## BrSSb (space group Pnma, orthorhombic)
r2SCAN+rVV10 results
formation enthalpy: -0.52 eV/atom

## BiO9SmW2 (space group Pnma, orthorhombic)
MS2 results
formation enthalpy: -2.31 eV/atom

## Mn3Sn (space group P63/mmc, hexagonal)
B3LYP results
formation enthalpy: 0.03 eV/atom

## rock salt BaTe (space group Fm-3m, cubic)
r2SCAN, corrected for spin-orbit coupling results
formation enthalpy: -2.12 eV/atom
measured: formation enthalpy -269.6 kJ/mol

## Al20LaTi2 (space group Fd-3m, cubic)
RPBE results
formation enthalpy: -0.24 eV/atom

## KS4SiYb (space group P21, monoclinic)
SCAN results
formation enthalpy: -1.49 eV/atom

## H3NaO6Se2 (space group P21/c, monoclinic)
BEEF-vdW results
formation enthalpy: -0.99 eV/atom
measured: formation enthalpy -1316.6 kJ/mol (single crystal, 298.15 K, solution/reaction calorimetry)

## alpha-SnSe (space group Pnma)
DFT (PBE) results
formation enthalpy: -0.44 eV/atom
measured: formation enthalpy -89.96 kJ/mol